{"formula": "zinc-blende copper monochloride", "case": "-0.75% biaxial strain in the (110) plane", "measured": "unstrained CuCl (F-43m): volume 19.90 Å³/atom (diffraction)", "xc": "CHGNet 0.3.0+D3(BJ) (machine-learned potential)", "V/N [Å³/atom]": 18.6}
{"formula": "N2 Nb1 Ta1", "sg": "No. 187", "case": "-1% uniaxial strain along [0001]", "xc": "PBE", "cell length a [Å]": 2.958, "unit-cell parameter c [Å]": 5.719, "density ρ [g/cc]": 11.57, "nearest-neighbor distance averaged over all atoms [Å]": 2.226, "minimum first-shell distance around N [Å]": 2.225, "distance from nitrogen to the furthest atom in its first coordination sphere [Å]": 2.229}
{"formula": "Pb3 Si3 Sn2", "sg": "No. 6", "case": "at 3 GPa", "xc": "PBE", "V/N [Å³/atom]": 29.7}
{"formula": "Cd6 S3 Se2 Te1", "sg": "No. 156", "case": "+1.5% biaxial strain in the (0001) plane", "xc": "PBE", "V/N [Å³/atom]": 29.1}
{"formula": "wurtzite CdSe", "sg": "P63mc", "measured": "shear modulus 15.3 GPa, Young's modulus 41 GPa (polycrystal, 298 K), C11 74 GPa (hexagonal, class 6mm), C12 46.1 GPa (wurtzite), C13 39.3 GPa (at room temperature, on a single crystal)", "xc": "PBEsol+D3(BJ)", "Hill-averaged shear modulus G_H [GPa]": 13.36, "modulus of elasticity (Hill average) [GPa]": 37.44, "c11 [GPa]": 80.85, "c12 [GPa]": 57.95, "c13 [GPa]": 48.99}
{"formula": "molybdenum (Mo)", "xc": "SCAN", "Fermi-surface average of v_F [10⁵ m/s]": 8.266}
{"formula": "Mn1 O7 Sb2 Zn1", "sg": "No. 5", "xc": "PBE", "maximum site-projected spin moment [Bohr magnetons]": 4.419}
{"formula": "Ge1 Pt2 Si1", "sg": "No. 31", "case": "+1% biaxial strain in the (010) plane", "xc": "PET-OMat-S (machine-learned potential)", "energy difference ΔE with respect to the unstrained lattice [meV atom⁻¹]": 1.654, "avg. in-plane stress (+ = tension) [GPa]": 1.586}
{"formula": "GaAl3As4", "sg": "Amm2", "case": "+3% uniaxial strain along [100]", "xc": "PBEsol", "remark": "doubtful: the k-mesh, or the interpolation on it, may be too coarse", "average ε_∞": 10.73}
{"formula": "Ge1 O4 Si1", "sg": "No. 4", "case": "-1.5% biaxial strain in the (001) plane", "xc": "PBE", "V/N [Å³/atom]": 15.7}
{"formula": "monoclinic HfO2", "sg": "P21/c", "case": "+4.5% biaxial strain in the (001) plane", "measured": "unstrained HfO2 (monoclinic, P21/c): band gap 5.7 eV", "xc": "vdW-DF-cx", "calculated bandgap [eV]": 3.83}
{"formula": "Al3 As2 Ga1 Sb2", "sg": "No. 25", "xc": "PBE", "remark": "doubtful: it includes the strain energy of another functional's geometry", "heat of formation [eV/atom]": -0.27}